Calculated properties

compound	space group	system	theory	remark	result	experiment
MnFe4Co2Ni	I4/mmm	-	DFT (PBEsol)	-	lattice constant a 5.608 Å; lattice constant c 5.608 Å; density 8.566 g/cm³; mean distance to the nearest neighbour 2.428 Å	-
Mn2FeCo	Amm2	(001) biaxial strain, ε = -0.5%	PET-MAD-S 1.6 (machine-learned potential)	-	energy relative to the unstrained cell 0.726 meV/atom; mean in-plane stress, positive in tension -2.367 GPa	-
C16H10O4S10	P-1	-	PET-MAD-S 1.6+D3(BJ) (machine-learned potential)	-	lowest optical phonon at the zone centre (negative if imaginary) 38.67 cm⁻¹	-
PdSe2	P21/c	-2% biaxial strain in the (010) plane	r²SCAN+rVV10	-	volume 21.3 Å³ per atom	unstrained PdSe2 (Pbca): volume = 21.20 Å³/atom (diffraction)
CrTi2ZrN4	R3m	-	DFT (PBEsol)	-	lattice constant a 3.046 Å; lattice constant c 28.95 Å; density 6.318 g/cm³; mean distance to the nearest neighbour 2.111 Å	-
ordered Cd0.75Zn0.25S0.25Te0.75	R3m	-	DFT (PBEsol)	-	shear modulus (Hill average) 16.44 GPa; Young's modulus (Hill average) 44.12 GPa; elastic constant C11 72.20 GPa; elastic constant C12 34.18 GPa; elastic constant C13 31.72 GPa	-
MgHg2ZnTe4	P-4m2	-	PET-MAD-S 1.6+D3(BJ) (machine-learned potential)	-	bulk modulus 43 GPa	-
CuAu-ordered CuInS2	-	-	r²SCAN+D3(BJ)	-	volume 20.9 Å³ per atom	CuInS2 (I-42d): volume = 21.04 Å³/atom (diffraction)
CdMoF6	R-3	(0001) biaxial strain, ε = +0.8%	WC	-	magnetic moment 0.25 μB per atom	-
NbW2AgAl5	C2	-	MACE-MPA-0 (machine-learned potential)	-	lowest optical phonon at the zone centre (negative if imaginary) 42.55 cm⁻¹	-
ordered KIn0.5Ga0.5Sb	Cm	-	HSE06 hybrid DFT	-	mean distance from the Ga site to its 4 nearest neighbours 2.788 Å	-
Ni7Co	R-3m	-	HISS	doubtful: the cell isn't fully relaxed	magnetic moment 1.19 μB per atom	-
CeGa	Cmcm	(001) biaxial strain, ε = -2%	DFT (PBEsol)	-	mean Fermi velocity 0.732 10⁵ m/s; spin polarisation near the Fermi level 71.22 %; largest spin moment on one atom 0.574 μB; energy relative to the unstrained cell 7.043 meV/atom; mean in-plane stress, positive in tension -2.481 GPa	-
C12H8Br2CuN4	P-1	-	vdW-DF-cx	doubtful: it includes the strain energy of another functional's geometry	formation energy 0.07 eV per atom	-
TiWGe	P4/nmm	-	DFT (PBEsol)	-	formation energy -0.34 eV per atom	-
Ti2WMn3	P4/mmm	-	BEEF-vdW	-	formation energy -0.25 eV per atom	-
Ir3RuO8	Immm	+1% [100] uniaxial strain	r2SCAN meta-GGA	-	volume 10.6 Å³ per atom	-
Y4BiSb3	Cmmm	at 1 GPa	PET-OMat-S (machine-learned potential)	-	volume 29.8 Å³ per atom	-
BaAu2Si	P63/mmc	on the lattice of BaNi2Si	r2SCAN meta-GGA	-	density of states within about 0.2 eV of the Fermi level 0.399 states/eV per atom; shear modulus (Hill average) 45.70 GPa; Young's modulus (Hill average) 126.0 GPa; elastic constant C11 249.4 GPa; elastic constant C12 144.1 GPa; elastic constant C13 149.1 GPa	-
Ba2TiSnS6	P4mm	-2.4% biaxial strain in the (001) plane	r²SCAN+rVV10	-	density of states within about 0.2 eV of the Fermi level 0.214 states/eV per atom	-
Lu3ScO6	R-3	-	DFT (PBEsol)	-	electron effective mass 0.45 electron masses	-
Zr2FeNi9	P4/mmm	-	DFT (PBEsol)	-	magnetic moment 0.40 μB per atom	-
SnGe6S2Se5	C2/m	-	PET-MAD-S 1.6 (machine-learned potential)	-	bulk modulus 41 GPa	-
ordered W0.5Mo0.5P1.25As0.75	Cm	at 3 GPa	r2SCAN meta-GGA	-	density of states within about 0.4 eV of the Fermi level 0.188 states/eV per atom	-
UPb	Pm-3m	-	DFT (PBEsol)	without LO-TO splitting	highest zone-center phonon 104 cm⁻¹	-
Ta2GaC	R-3m	-	r2SCAN meta-GGA	-	density 12.82 g/cm³; mean distance to the nearest neighbour 2.336 Å; lattice constant a 3.121 Å; lattice constant c 20.43 Å; mean distance from the Ta site to its 3 nearest neighbours 2.167 Å	Ta2GaC (P63/mmc): density = 13.05 g/cm³ (theoretical density from lattice parameters)
Sr2CuSb	Fm-3m	-	WC	-	shear modulus (Hill average) 23.77 GPa; Young's modulus (Hill average) 59.15 GPa; elastic constant C11 76.77 GPa; elastic constant C12 19.46 GPa; elastic constant C44 20.97 GPa	-
In4Ga2P5As	P3m1	-	HSE06 hybrid DFT	-	lattice constant a 4.094 Å; lattice constant c 20.15 Å; density 4.703 g/cm³; mean distance to the nearest neighbour 2.480 Å; shortest distance from Ga to its first shell of neighbours 2.365 Å; longest distance from Ga to its first shell of neighbours 2.469 Å	-
TiNbSb	I4mm	-	DFT (PBEsol)	-	bulk modulus 150 GPa	-
ZrTa3Pt2Ge4	P1	ordered P1 structure with 44% unlike-atom pairs	r2SCAN meta-GGA	-	density 12.97 g/cm³; mean distance to the nearest neighbour 2.542 Å; lattice constant a 5.554 Å; lattice constant b 7.528 Å; lattice constant c 8.773 Å	-
CdSnBi2	P4/mmm	-	RPA@r²SCAN	-	formation energy 0.13 eV per atom	-
Ta2Si	I4/mcm	+0.8% [100] uniaxial strain	PET-MAD-S 1.6 (machine-learned potential)	-	volume 16.0 Å³ per atom	-